First-principles data

1. NiZr in P21/m, no. 11: PET-OMat-S (machine-learned potential) formation energy per atom -0.48 eV/atom; vs expt.: NiZr (Cmcm): formation enthalpy -97.1 kJ/mol (powder, calorimetry)
2. In3Ga3P4As2 in C222, no. 21, (1,1) superlattice: r2SCAN formation energy per atom -0.41 eV/atom
3. HfZrTi2Te8 in P2/m, no. 10, (1,1) superlattice: HSE06+D3(BJ) (remark: doubtful: it includes the strain energy of another functional's geometry) formation energy per atom -0.88 eV/atom
4. Cu3Ag3Al2 in Pmm2, 1 + 1 superlattice: SevenNet-l3i5 (machine-learned potential) formation energy per atom -0.08 eV/atom
5. Ta6AlGa in Amm2, no. 38, (1,1) superlattice: rSCAN formation energy per atom -0.18 eV/atom
6. MgTaPtAu in P4mm, no. 99, (1,1) superlattice: MACE-MPA-0 (machine-learned potential) formation energy per atom -0.52 eV/atom
7. ReWTe4 in P-6m2, no. 187, (1,1) superlattice: LDA (remark: doubtful: it includes the strain energy of another functional's geometry) formation energy per atom 0.06 eV/atom
8. IrSnS in P21/c: PBEsol formation energy per atom -0.52 eV/atom
9. Sc4AuCuAgCd in R-3m, no. 166, (2,2) superlattice: r2SCAN formation energy per atom -0.44 eV/atom
10. Hf2RuRh in P4/mmm, 1 + 1 superlattice: r2SCAN formation energy per atom -0.91 eV/atom
11. Lu2BiO2 in I4/mmm, no. 139: MACE-MPA-0 (machine-learned potential) formation energy per atom -2.79 eV/atom
12. LiPd2 in Fd-3m: MS0 formation energy per atom -0.25 eV/atom